TPSS gives A15 Mo₃Ir a density of states within about 0.2 eV of the Fermi level of 1.137 states/eV per atom.
rigid-ion Morse (force field) gives Mg5ZnO6 (P-4m2) (at 3 GPa) a volume of 14.5 Å³ per atom.
DFT-PBEsol gives ordered PbSe₀.₈Te₀.₂ (R-3m) (+2% (0001) biaxial strain, out-of-plane dimension fixed) a lowest optical phonon at the zone centre (negative if imaginary) of 15.81 cm⁻¹.
DFT (r2SCAN) predicts that HfS (P63/mmc) (on the lattice of TiS) has a mean distance to the nearest neighbour of 2.476 Å and a mean distance from the Hf site to its 6 nearest neighbours of 2.476 Å.
WC predicts that Co2LiSn (Fm-3m) (on the lattice of Co2FeSn) has a magnetic moment of 0.00 μB per atom.
vdW-DF-cx gives Ti2FeB6 (R-3m) a theoretical band gap of 0.00 eV.
DFT (r2SCAN) predicts that ordered Hg₀.₅Zn₀.₅Te (P-4m2) (-1.5% biaxial strain parallel to (001)) has a strain normal to the (001) plane of 1.776 %.
DFT-PBEsol predicts that Ta₈Pd (I4/mmm) has an elastic constant C33 of 290.5 GPa, an elastic constant C44 of 83.48 GPa, a Poisson's ratio (Hill average) of 0.339, a longitudinal speed of sound in a polycrystal of 4.352 km/s, a transverse speed of sound in a polycrystal of 2.149 km/s and an elastic Debye temperature of 277.7 K.
DFT (r2SCAN) gives CdIn₂Te₄ (I4/m) a volume of 36.5 Å³ per atom. As measured, CdIn2Te4 (I-4) has a volume of 34.10 Å³/atom (diffraction).
r²SCAN-L predicts that Mg3Sc2Rh (P4/mmm) has a volume of 20.6 Å³ per atom.
M08-SO predicts that As₂S₂Se (R3m) (lattice parameters set to Sb₂S₂Se values) has a theoretical smallest direct gap of 3.267 eV.
rVV10 gives 1T-ZrTe₂ (+4.5% axial strain in the [1-100] direction) a density of states within about 0.2 eV of the Fermi level of 0.299 states/eV per atom, a mean Fermi velocity of 3.743 10⁵ m/s, an energy relative to the unstrained cell of 11.28 meV/atom and a uniaxial stress, positive in tension of 2.603 GPa.
DFT-PBEsol gives CsC₂N₂Br (R-3m) a lowest optical phonon at the zone centre (negative if imaginary) of -90.70 cm⁻¹, a mean electronic relative permittivity of 2.205, a long-wavelength refractive index (mean over directions) of 1.485 and a birefringence (extraordinary less ordinary index) of 0.390.
DFT (r2SCAN) gives ZnCd₃Hg₂Se₄Te₂ (Cm) a volume of 29.9 Å³ per atom.
hybrid DFT (HSE06) gives chalcopyrite AgInTe₂ (at 2 GPa) a lowest optical phonon at the zone centre (negative if imaginary) of 26.62 cm⁻¹.
vdW-DF gives ScZr2Zn (I-4m2) a theoretical band gap of 0.00 eV.
DFT-PBEsol gives Hf₂ZnGa₅ (Cmmm) a density of states within about 0.2 eV of the Fermi level of 0.429 states/eV per atom.
PET-MAD-S 1.6 (machine-learned potential) gives Ca₄ClF₇ (Pm) a volume of 15.3 Å³ per atom.
hybrid DFT (HSE06) gives WRuNi₂ (P4/mmm) a lowest optical phonon at the zone centre (negative if imaginary) of 126.2 cm⁻¹.
DFT-PBEsol predicts that W2IrNi (Pmm2) has a phonon-limited resistivity at 300 K of 14.8 μΩ cm.
hybrid DFT (HSE06) gives CsRbLiInH₆ (P3m1) a theoretical smallest direct gap of 2.734 eV.
MACE-MPA-0 (machine-learned potential) gives RbCd₄P₂As (R-3m) (+1% biaxial strain parallel to (0001)) a lowest optical phonon at the zone centre (negative if imaginary) of 36.77 cm⁻¹.
HSE03 predicts that AgBi₃S₆ (P-1) has a volume of 24.8 Å³ per atom.
rSCAN predicts that rock-salt GaN (Fm-3m) (-2% uniaxial strain along [001]) has an energy relative to the unstrained cell of 4.284 meV/atom and a uniaxial stress, positive in tension of -7.380 GPa.